Calculated properties

[r2SCAN+D4] sulphotsumoite (Bi3Te2S), Zn dopant on a Bi site (next to 3 Bi), 16.7% Zn: computed energy of the lowest unoccupied state relative to the highest occupied state = 0.000 eV
[mBEEF] Mg3YPd4 (space group P4/mmm, No. 123), neutral vacant Pd site, 32-atom cell, from the pure elements (remark: doubtful: it includes the strain energy of another functional's geometry): formation energy = 1.71 eV
[SevenNet-l3i5+D3(BJ) (machine-learned potential)] GaMoO4F (space group P4/nmm, No. 129): single-crystal elastic constant C44 = 32.90 GPa, Poisson's ratio (Voigt–Reuss–Hill average) = 0.306, aggregate compressional wave velocity VP = 5.832 km s⁻¹, aggregate shear-wave velocity VS = 3.083 km s⁻¹, elastic Debye temperature θD = 432.2 K
[HSE06] HfPdZn4 (space group P4/mmm, No. 123), (110)-oriented surface, 10.6 Å film: electronic density of states near the Fermi level (within about 0.2 eV) = 0.399 states/eV per atom
[r2SCAN+D3(BJ)] ZrSeTe (space group P63mc, No. 186): electronic density of states near the Fermi level (within about 0.2 eV) = 0.139 states/eV per atom
[B1WC] 3R-GaSe, vanadium dopant on a Se site (site 2 of 2), 1 in 14 (remark: doubtful): computed maximum bandgap in the neighbourhood of the Fermi energy = 1.006 eV, computed energy of the lowest unoccupied state relative to the highest occupied state = 1.006 eV [experiment: undoped GaSe (R3m): band gap 2.1 eV (Photoluminescence)]
[r2SCAN] CaLa2Zn (space group P4mm, No. 99), (110)-oriented surface, 12.9 Å film: work function φ = 2.82 eV
[BLYP] Ag5Pb2O6 (space group P-31m, No. 162): electronic density of states near the Fermi level (within about 0.4 eV) = 0.113 states/eV per atom
[LDA] MgAg8In2 (space group C2/m, No. 12), (100)-oriented surface, 14.3 Å film: electronic density of states near the Fermi level (within about 0.2 eV) = 0.353 states/eV per atom
[PBEsol] GdOs2 (space group P63/mmc), (10-10) surface, 4.6 Å film: surface formation energy = 2.23 J m-2
[r2SCAN] Pt3Al (space group Pm-3m), Ti substituting for Pt, 16.7% Ti: average distance from the dopant site to its 12 nearest neighbors = 2.767 Å, change in cell volume per atom = 1.446 %
[r2SCAN+D3(BJ)] Al4As3Sb (space group Amm2, No. 38), P dopant on a Sb site, 1 in 4 (remark: doubtful: it includes the strain energy of another functional's geometry): energy of substitution = -1.14 eV
[mBEEF] LaScPd2Ga2 (space group P-3m1), (10-10) surface, 11.5 Å film (remark: doubtful): electronic density of states near the Fermi level (within about 0.2 eV) = 0.760 states/eV per atom
[SOGGA11] CaNi3 (space group R-3m, No. 166) (remark: doubtful): magnetic moment per atom = 0.17 Bohr magnetons per atom
[HSE06] double perovskite Bi2MnNiO6 (space group P21/c, No. 14), Sb dopant on a Bi site, 1 in 8: energy of substitution = 0.18 eV
[PBEsol] Hf2CSi (space group P63/mmc, No. 194), Ga dopant on a Si site, 1 in 8: electronic density of states near the Fermi level (within about 0.4 eV) = 0.326 states/eV per atom
[optB88-vdW] Ta2Si (space group I4/mcm), Mo substituting for Ta, 1 in 16 (remark: doubtful: it includes the strain energy of another functional's geometry): energy of substitution = 0.40 eV
[optB88-vdW] CaRhGe3 (space group I4mm), Zr substituting for Ca, 1 in 5: electronic density of states near the Fermi level (within about 0.4 eV) = 0.327 states/eV per atom
[HSE06] Sn4S4Se3Te (space group Cm, No. 8), Bi dopant on a Sn site (site 3 of 3), 1 in 8: computed maximum bandgap in the neighbourhood of the Fermi energy = 0.551 eV, computed energy of the lowest unoccupied state relative to the highest occupied state = 0.000 eV
[HSE06] Sc2CoSi2 (space group C2/m, No. 12), neutral vacant Sc site (6-fold site), 30-atom cell: electronic density of states near the Fermi level (within about 0.4 eV) = 0.403 states/eV per atom
[r2SCAN] LaSc2NO2 (space group P-3m1, No. 164), (11-20)-oriented surface, 4.8 Å film: electronic density of states near the Fermi level (within about 0.2 eV) = 0.489 states/eV per atom
[r2SCAN] Cu2Sn3 (space group R-3c, No. 167), (0001)-oriented surface, 5.2 Å film: work function φ = 4.07 eV
[HSE06] cubic Y2O3 (space group Ia-3, No. 206), Sn dopant on an Y site (site 1 of 2), 1 in 16 (remark: doubtful: it includes the strain energy of another functional's geometry): energy of substitution = 7.09 eV
[optB88-vdW] LaSc5Rh4 (space group P4/mmm, No. 123), (101)-oriented surface, 12.6 Å film (remark: doubtful: it includes the strain energy of another functional's geometry): surface formation energy = 1.80 J m-2